Rb$_4$Cd$_2$CS$_2$ [#123] | r²SCAN | ΔE$_f$ -0.03 eV/atom
NiFe2 [Fm-3m] | GGA-PBEsol | ΔE$_f$ 0.54 eV/atom
Ge4S2SeTe [I-4m2] | MACE-MPA-0 (machine-learned potential) | ΔE$_f$ -0.15 eV/atom
orthorhombic potassium niobate | GGA-PBE (remark: doubtful: it includes the strain energy of another functional's geometry) | ΔE$_f$ -2.61 eV/atom; vs measured: formation enthalpy -1336 kJ/mol (orthorhombic perovskite, powder, 298 K, oxide melt solution calorimetry with thermochemical cycle)
HfSnO$_4$ [#11] | GGA-PBE | ΔE$_f$ -2.52 eV/atom
LaGeNO$_2$ [#51] | GGA-PBE | ΔE$_f$ -1.77 eV/atom
ordered WS$_{1.75}$Se$_{0.25}$ [#8] | r2SCAN+rVV10 (remark: doubtful: it includes the strain energy of another functional's geometry) | ΔE$_f$ -0.92 eV/atom
InSbSTe$_2$, 2D sheet | GGA-PBE (remark: doubtful: it includes the strain energy of another functional's geometry) | ΔE$_f$ -0.16 eV/atom
ScGaAl$_2$N$_4$ [#8] | MACE-MPA-0 (machine-learned potential) | ΔE$_f$ -1.22 eV/atom
SZO (SrZrO$_3$) [#74] | PW91 (remark: doubtful: it includes the strain energy of another functional's geometry) | ΔE$_f$ -3.48 eV/atom; vs measured: SrZrO3 (Pnma): formation enthalpy -1767.3 kJ/mol, or -3.6634 eV/atom (298 K)
SrSiSb [R3] | AM05 (remark: doubtful: it includes the strain energy of another functional's geometry) | ΔE$_f$ -0.34 eV/atom
PbSn$_3$Se$_8$ [#65] | SevenNet-0 (machine-learned potential) (remark: doubtful: it relaxed to a cell whose proportions differ from the given one's by over 8%) | ΔE$_f$ -0.15 eV/atom